Computed values

Formula; Space group; Case; experiment; Theory; Remark; Result
MnZnO2; P1; -; -; hybrid DFT (HSE06); -; largest spin moment on one atom 4.014 μB
tetragonal Ba1 Fe2 Hf1 O6; P4/mmm; -; -; DFT-PBEsol; -; "density of states within about 0.2 eV of the Fermi level 0.527 states/eV per atom; spin polarisation near the Fermi level -54.70 %; largest spin moment on one atom 1.877 μB"
VCo6PO12; P1; -; -; PBE+U; -; volume 10.2 Å³ per atom
orthorhombic Si4 Ti1 W1; Amm2; -; -; DFT (r2SCAN); -; "lattice constant a 3.843 Å; lattice constant b 3.374 Å; lattice constant c 12.89 Å; density 6.835 g/cm³; mean distance to the nearest neighbour 2.545 Å"
CsRbPtCl3Br3; R3m; -; -; DFT (r2SCAN); -; "shear modulus (Hill average) 7.39 GPa; Young's modulus (Hill average) 18.57 GPa; elastic constant C11 23.85 GPa; elastic constant C12 8.05 GPa; elastic constant C13 6.59 GPa"
HfTiC2; R-3m; -; -; optB88-vdW; doubtful: it includes the strain energy of another functional's geometry; formation energy -1.00 eV per atom
anatase-type SnO2; -; -; SnO2 (P42/mnm): volume 11.91 Å³/atom (diffraction); DFT-PBEsol; -; volume 13.8 Å³ per atom
ZrO2; P42/nmc; -0.5% uniaxial strain along [110]; unstrained ZrO2 (tetragonal, P42/nmc): a = 5.11 Å (face-centred fluorite-type cell), density 6.1 g/cm³ (high-temperature form); DFT-PBE; -; "lattice constant a 3.614 Å; lattice constant c 5.287 Å; density 5.925 g/cm³; mean distance to the nearest neighbour 2.075 Å; shortest distance from O to its first shell of neighbours 2.075 Å; longest distance from O to its first shell of neighbours 2.075 Å"
rock-salt ScBi; Fm-3m; -; -; revTPSS; -; calculated band gap 0.00 eV
hexagonal Fe3 Sc2 Si1; P63/mmc; -; -; DFT-PBE; -; volume 14.1 Å³ per atom
tetragonal Au1 Cu1 Sb4 Y2; P-4m2; -; -; PET-MAD-S 1.6 (machine-learned potential); -; volume 23.6 Å³ per atom
ZrNi6Si6; P6/mmm; +0.75% uniaxial strain along [0001]; -; DFT (r2SCAN); -; volume 12.1 Å³ per atom